Computed values

With optB88-vdW, we obtain for the In5P3As2(100) surface [C2, #5] (18.8 Å thick film) a theoretical band gap of 0.68 eV. Measurements on In5P3As2 (alloy, F-43m) find a band gap of 0.93 eV (film, 4 K, photoluminescence). With PBEsol+DMFT, we obtain for Ni5Sn [Cmmm, #65] a theoretical band gap of 0.00 eV. Calculations on CoPTe [P21/c, #14] with OFR2 yield a theoretical band gap of 0.00 eV. Calculations on the (100) surface of WSnF5 [C2/c] (8.4 Å film) with PBEsol yield a theoretical band gap of 0.00 eV. With rev-vdW-DF2, we obtain for SrPb2F6 [Immm, #71] a theoretical band gap of 4.42 eV. Calculations on the ZrWMoN2(010) surface [Cc, #9] (7.8 Å thick film) with HSE06 yield a theoretical band gap of 0.00 eV. With r2SCAN+rVV10, we obtain for TiNiCuAl [Imm2, #44] a theoretical band gap of 0.00 eV. With rev-vdW-DF2, we obtain for InBr3 [C2/m, #12] a theoretical band gap of 2.22 eV. Calculations on TlKS [Pnma] with MN12-SX yield a theoretical band gap of 1.99 eV. Calculations on BAl4PSb2As2 [Pm, #6] with HSE12s yield a theoretical band gap of 0.41 eV. With TASK, we obtain for Pd4Ge4Se3S [P1, #1] (remark: doubtful: so small a gap may close between the k-points) a theoretical band gap of 0.08 eV. Calculations on the Sc5ZrN6(010) surface [C2/m, #12] (14.3 Å thick film) with HSE06 yield a theoretical band gap of 0.00 eV. Calculations on the Au5Zn2(001) surface [C2/c, #15] (11.0 Å thick film) with r2SCAN+D3(BJ)-ATM yield a theoretical band gap of 0.00 eV. Calculations on the CaMnRuSi2(100) surface [I-4m2, #119] (4.0 Å thick film) with HSE06 yield a theoretical band gap of 0.00 eV. With HISS, we obtain for ZrIr2 [I41/amd, #141] a theoretical band gap of 0.00 eV. In the lab, ZrIr2 (Laves, Fd-3m) shows a band gap of 0 eV (a metal, no gap). With PBEsol, we obtain for Sn3CSi12 [Fmm2, #42] (remark: doubtful: the gap is so narrow that the bands may be crossed or inverted) a theoretical band gap of 0.10 eV. Calculations on Pt3Cu7 [C2/m, #12] with optPBE-vdW yield a theoretical band gap of 0.00 eV. With r2SCAN, we obtain for the GaAl4N5(100) surface [I-4, #82] (10.4 Å thick film) a theoretical band gap of 1.06 eV. Calculations on the (11-20) surface of Ti4InGeC2 [P-6m2] (6.2 Å film) with HSE06 yield a theoretical band gap of 0.00 eV. With rev-vdW-DF2, we obtain for BiSbSSeTe [Pm, #6] (remark: doubtful: the gap is so narrow that the bands may be crossed or inverted) a theoretical band gap of 0.14 eV. With r2SCAN, we obtain for the Hf3Ir2RhAl3(10-10) surface [P-62m, #189] (12.4 Å thick film) a theoretical band gap of 0.00 eV. Calculations on Mo3PtSeS3Te4 [R3m, #160] with HSE06 yield a theoretical band gap of 0.00 eV. With HSE06, we obtain for the Ni2Cu13(010) surface [P-1, #2] (10.7 Å thick film) a theoretical band gap of 0.00 eV. Calculations on the Hf4AuZnC2(11-20) surface [P-6m2, #187] (4.9 Å thick film) with HSE06 yield a theoretical band gap of 0.00 eV.